Simulation summary

rock-salt CdTe in Fm-3m was studied in r²SCAN+rVV10, where its volume per atom equals 27.7 Å³/atom. Experimentally, CdTe (F-43m) has a volume of 34.01 Å³/atom (diffraction). Within r²SCAN+rVV10, silicon ditelluride in Cmmm, No. 65 (no spin) is found to have an E_f of -0.04 eV atom⁻¹. Ge5C2F2 in P1, No. 1 was studied in r²SCAN+rVV10, where its net spin moment equals 0.00 Bohr magnetons per atom. Ni2Ga2O5 in C2 was studied in r²SCAN+U, where its volume per atom equals 9.9 Å³/atom.